Simulation summary

compound  space group  system  observed  method  average volume per atom [Å3/atom]
monoclinic ScSnS3  C2/m, monoclinic  -  -  r2SCAN  24
Cd4SeS3  I-42m  -  -  r²SCAN+rVV10  26
rhombohedral Ag6Zn3Si5Te12  R3, rhombohedral  -  -  r2SCAN  29
orthorhombic KBa2CoO4(O2)  Ibam, orthorhombic  -  -  r²SCAN+U  17
CaNi8F24  R32  -  -  r2SCAN  12
monoclinic Cd2SbAs  P21/c, monoclinic  -  -  r²SCAN+rVV10  26
tetragonal magnesium germanium diphosphide  I-42d, tetragonal  -  -  r2SCAN  22
cubic V6GaAs  F4132, cubic  -  -  r²SCAN+rVV10  13
Li2Rh2H3  Cmmm  -  -  r2SCAN  8
trigonal KTlBi2  P-3m1, trigonal  -  -  r²SCAN+rVV10  38
orthorhombic AlNbO3  Pmn21, orthorhombic  -  -  r2SCAN  11
trigonal TlNbO2F2  P31m, trigonal  -  -  r²SCAN+rVV10  16
trigonal CuSi2P3  P31, trigonal  -  -  r²SCAN+rVV10  18
tetragonal CsRbPb2  I41/acd, tetragonal  -  -  r²SCAN+rVV10  45
tetragonal cadmium(II) sulfide  P4/nmm, tetragonal  -  CdS (F-43m): volume 24.81 Å³/atom (diffraction)  r²SCAN+rVV10  22
tetragonal SrFe2Al4Si2  P4/mmm, tetragonal  -  -  r2SCAN  16
Hg2Si3S8  P-4  -  -  r²SCAN+rVV10  23
orthorhombic CaIn2SnN4  Pmn21, orthorhombic  -  -  r2SCAN  16
orthorhombic Sn2O(PO4)2  Pnma, orthorhombic  -  -  r2SCAN  14
orthorhombic MgMnB4  Pbam, orthorhombic  ISPIN = 1  -  HSE06  8
hexagonal BeMo3O7  P63, hexagonal  -  -  r²SCANh  10
tetragonal Ag2BeSiTe4  I-4, tetragonal  -  -  r²SCAN+rVV10  28
SrPbLuTaO6  P21  -  -  r2SCAN  14
HfZrO4  P-4m2  -  -  HSE06  11
orthorhombic Sc3O4F  Cmcm, orthorhombic  -  -  r2SCAN  14
Ti4Zn2N  Fd-3m  -  -  r2SCAN  14
tetragonal LiPt5Cu2Zn2H2  P4/mmm, tetragonal  -  -  PBEsol  12
rhombohedral YGa3(BO3)3(OH)3  R3, rhombohedral  -  -  r2SCAN  9
AlPTe4  P-42c  -  -  r²SCAN+rVV10  35
orthorhombic LuS2  Pnma, orthorhombic  -  -  vdW-DF3-opt2  19
Rb2ZnAlAs2Br  Cmme  -  -  r2SCAN  28
Li5Sc4WIr4CuSn5  I-4  -  -  r²SCANh  16